r2SCAN+U run on Ra₂V₃O₉ (space group Cc) finished: magnetic moment per atom = 0.00 Bohr magnetons per atom
DFT (r2SCAN) run on YCoNi (space group Imma), (0 1 1) face (remark: perhaps lowered by a distortion) finished: E_surf = 1.46 J/m^2
DFT (PBEsol) run on MgZrBi (space group P4/nmm) finished: E_f = -0.41 eV/atom
DFT (r2SCAN) run on MnIr₂Al₄ (space group R3̄m) finished: shear modulus = 86 GPa, Young's modulus = 220 GPa
DFT (r2SCAN) run on NaCu₄Sb₂ (space group R3̄m) finished: mean atomic volume = 18.9 Å³/atom
an optimally tuned hybrid (PBE-based) run on C₄O₂S₄ (space group P2₁/c) finished: computed direct–fundamental bandgap difference (optimally tuned hybrid functional) = 0.02 eV, SR exact-exchange weight from optimal tuning = 42.5 %, spread of the WF selected for tuning = 6.92 Å²
DFT (PBEsol) run on Ti₂TlC MAX phase, (101̄1) face finished: E_surf = 2.01 J/m^2
the study of a defect (r2SCAN, against HSE06's band edges) run on α-TeO2 (space group P41212), Sn on Te's site finished: defect formation energy E_f (E_F at midgap, most favorable chemical potentials) = 2.27 eV
r2SCAN+rVV10 run on HgIn₂Se₃ (space group C2/m) finished: bulk modulus = 18 GPa
DFT (r2SCAN) run on CrB-type nickel monoboride, (1 1 0) face, spin-unpolarized finished: work function Φ = 4.81 eV
DFT (r2SCAN) run on Ba₃Rh₇B₂ (space group R3̄m), (0001) face finished: r²SCAN ΔE_ads(O) = -0.86 eV, r²SCAN ΔE_ads(C) = 1.14 eV, E_ads(C) − E_ads(O) (r2SCAN) = 1.996 eV
DFT (r2SCAN) run on high-temperature barium metasilicate, Seᵢ finished: E_b of one added Se atom = -2.43 eV, volume change on inserting one Se atom = 42.5 Å³, total magnetic moment of the cell with one extra Se atom relative to the pristine cell = 0.00 μ_B
r2SCAN+rVV10 run on Na₆Hf₂O₇ (space group P1̄) finished: mass density = 5.27 g/cm3, signed distance to the hull of all other phases (positive above) = 15 meV/atom, cohesive energy (E_coh) = 5.24 eV/atom
DFT (r2SCAN) run on gadolinium indate (space group Ibca) finished: mean atomic volume = 14.5 Å³/atom [lab value: GdInO3 (P63cm): volume = 14.27 Å³/atom (273 K, diffraction)]
r2SCAN0 run on Sr₇MnZr₈(BO₃)₁₆ (space group R3̄) (remark: the magnetic order is undecided) finished: maximum local magnetic moment = 4.52 μ_B, μ_0M = 0.06 T
G0W0 with the Bethe-Salpeter equation (from r2SCAN) run on Ba₂HfO₄ (space group I4/mmm) (remark: estimated for the indirect exciton, with the direct one at 5.17 eV) finished: computed optical band gap (G0W0-BSE) = 4.97 eV
DFT (r2SCAN) run on HfTiRh₂ (space group P4/mmm) finished: bulk modulus = 199 GPa
an optimally tuned hybrid (PBE-based, with a spin-orbit correction) run on Cd₃ZnTe₄ (space group I4̄2m) finished: computed direct–fundamental bandgap difference (optimally tuned hybrid functional) = 0.00 eV
the study of adsorption in HSE06 (starting from r2SCAN's structures) run on Sr₆YCr(BO₃)₆ (space group R3̄), (112̄0) face finished: E_ads of OH (HSE06) = 0.86 eV
G0W0 from r2SCAN run on BaO3 (space group Aea2) finished: quasi-particle gap from single-shot GW = 5.72 eV
QSGW with the vertex run on Sb₂TeSe₂ (space group R3̄m) finished: E_g (QSGW with vertex corrections) = 0.86 eV, E_g^dir (QSGW + vertex) = 0.86 eV
r2SCAN+rVV10 run on In₁₆OsNb₁₅O₄₈ (space group R3) finished: E_f = -2.25 eV/atom
r2SCANh run on Sr₄HfSn₅O₁₆ (space group Cm) finished: mean atomic volume = 15.4 Å³/atom
r2SCANh run on PrY17Ir6O36 (space group P1) (remark: 4f levels left out) finished: computed energy gap = 3.49 eV
hybrid DFT (HSE06) run on La₂SiO₄Se (space group Pbcm) finished: magnetic moment per atom = 0.00 Bohr magnetons per atom
hybrid DFT (HSE06) run on chalcopyrite MgSiP2 (space group I-42d) finished: mean atomic volume = 20.8 Å³/atom [lab value: volume = 20.65 Å³/atom (diffraction)]
DFT (r2SCAN) run on cubic double perovskite strontium aluminum tantalate finished: energy of the self-trapped electron level below the conduction band edge = 1.37 eV, self-trapping energy of the electron polaron = 0.38 eV, Ta-site electron polaron level below the conduction band edge = 1.37 eV
r2SCAN+rVV10 run on MgRh₃In₃ (space group R3̄m) finished: maximum local magnetic moment = 0.16 μ_B, μ_0M = 0.05 T, unsigned degree of spin polarisation at E_F = 26 %, lowest energy among non-FM spin configurations, referenced to FM = 5 meV per magnetic atom
DFT (PBEsol) run on LaMn₄Si₂ (space group Cmmm) finished: average surface energy γ_avg of the Wulff particle = 2.21 J/m^2, Wulff area fraction of the main facet family = 21 %, flatness of the equilibrium crystal habit = 1.378, crystal elongation from the Wulff construction = 1.03, equilibrium crystal shape (ECS) sphericity Ψ = 0.94, formation energy at a particle size of 5 nm = -0.176 eV/atom
DFT (r2SCAN) run on TlBiS2 (space group P-1), no spin finished: mass density = 6.93 g/cm3, cohesive energy (E_coh) = 3.00 eV/atom
DFT (r2SCAN) run on YGe₂ (space group Cmmm), (0 1 0) face finished: work function Φ = 4.64 eV
DFT (r2SCAN) run on Ti₂Ga₅ (space group Cmcm) finished: mass density = 6.75 g/cm3, signed distance to the hull of all other phases (positive above) = 41 meV/atom, cohesive energy (E_coh) = 3.76 eV/atom, total density of states (TDOS) at E_F = 0.48 per eV per atom